A Hg substitutional on Cd (site 5 of 6) in Cd6SSe2Te3 (Cm) (1/18 substitution) was studied in r2SCAN+D3(BJ)-ATM (remark: doubtful: it includes the strain energy of another functional's geometry), where its substitution energy equals 1.09 eV.
Within hybrid DFT (HSE06), Au2ZnAl2(010) (Pmmn) (6.5 Å thick film) (remark: doubtful) is found to have a density of states N(E) averaged over approximately EF ± 0.2 eV of 0.202 states/eV per atom.
Within MACE-MPA-0 (machine-learned potential), gallium selenide (Fm-3m) is found to have a B0 of 57 GPa. Measurements on GaSe (P-6m2) find a bulk modulus of 28.6 GPa (the Reuss average, which is a lower bound, from measured elastic constants).
Within DFT (LDA), neutral As on the N site in In2Al2NAs3 (Amm2) (32-site supercell) is found to have a density of states N(E) averaged over approximately EF ± 0.4 eV of 0.138 states/eV per atom.
A neutral Nb monovacancy in Ta3Nb2W5 (P2/m) (40 atoms per supercell, pure elements as reference) was studied in r2SCAN+SOC (remark: doubtful: it includes the strain energy of another functional's geometry), where its defect formation energy equals 3.70 eV.
Within hybrid DFT (HSE06), Zr3CoBi (P2_1/m) (remark: doubtful: it includes the strain energy of another functional's geometry) is found to have an E_form of -0.28 eV per atom.
Within DD-RSH-CAM, a neutral Ga-on-Na antisite (site 1 of 2) in Na3GaI4 (I4/mmm) (32-atom cell) is found to have a calculated largest Eg near the Fermi energy of 3.162 eV and a calculated HOMO-LUMO gap of 3.162 eV.
Rb2LiCrBr6(10-10) (P-3m1) (18.9 Å thick film) was studied in hybrid DFT (HSE06), where its ⟨dNN⟩ equals 2.744 Å, its extent of the slab's atomic coordinates along the surface normal equals 17.04 Å and its minimum distance between any two atoms equals 2.511 Å.
A Ta substitutional on Al in scandium aluminate perovskite (Pnma) (1/8 substitution) was studied in v2-sregTM (remark: doubtful: differences from other cells or methods may come from unequal k-meshes, smearings or other settings), where its highest spin magnetic moment among all atomic sites equals 0.947 μ_B.
Ni3AgAl4 (P4/mmm) was studied in DFT (LDA), where its density of states N(E) averaged over approximately EF ± 0.4 eV equals 0.348 states/eV per atom.
Within r2SCAN+rVV10, N substituting for O in SrLa2RuO6 (R-3) (1 in 24) is found to have a calculated largest Eg near the Fermi energy of 0.443 eV and a calculated HOMO-LUMO gap of 0.443 eV.
A neutral Si monovacancy (site 3 of 4) in Sn2Si4C3Ge3 (Pm) (24 atoms per supercell, pure elements as reference) was studied in AM05 (remark: doubtful: it includes the strain energy of another functional's geometry), where its defect formation energy equals 0.04 eV.
Within hybrid DFT (HSE06), Y2HfN3 (I4/mmm) is found to have a density of states N(E) averaged over approximately EF ± 0.4 eV of 0.152 states/eV per atom.
Within hybrid DFT (HSE06), LiCa2NSe (C2/m) is found to have a calculated VBM–CBM gap of 1.86 eV.
Within hybrid DFT (HSE06), a sheet of MoTe2 (P-6m2) (2 layers) (remark: doubtful) is found to have an average electron effective mass of 0.46 m₀.
A neutral S vacancy in SrLaAuSTe2 (Cmcm) (36-atom cell, from the pure elements) was studied in PET-OMat-S+D3(BJ) (machine-learned potential), where its defect formation energy equals 2.78 eV.
A Ge substitutional on As in In6P3As2Sb (P1) (1/6 substitution) was studied in SevenNet-l3i5+D3(BJ) (machine-learned potential), where its substitution energy equals 0.67 eV.
Within vdW-DF2, the (11-20) surface of MgPb2SSe2 (P3m1) (10.2 Å film) is found to have an electron affinity of 3.53 eV.
The (010) surface of Sr2AgAl (P21/m) (9.3 Å film) was studied in r2SCAN+D3(BJ)-ATM, where its density of states N(E) averaged over approximately EF ± 0.2 eV equals 0.744 states/eV per atom.
An atomically thin sheet of SiBiTe3 (P-31m) (layer number N = 1) was studied in rVV10, where its average electron effective mass equals 0.12 m₀.
Within SevenNet-0 (machine-learned potential), Ca2PtAl3 (R-3m) is found to have an elastic stiffness c44 of 22.32 GPa and a νH of 0.375.
Within hybrid DFT (HSE06), a neutral N monovacancy (next to 6 Y) in Y2Sc2GaN5 (R-3m) (30-site supercell) is found to have a calculated largest Eg near the Fermi energy of 0.936 eV and a calculated HOMO-LUMO gap of 0.000 eV.
Within DFT (r2SCAN), Ca3PdNi(010) (P2_1/m) (6.2 Å thick film) is found to have a surface energy σ of 0.75 J/m^2.
Within DFT (r2SCAN), the (110) surface of Zr4TiIn5 (P4/mmm) (4.4 Å film) is found to have a surface energy σ of 1.38 J/m^2.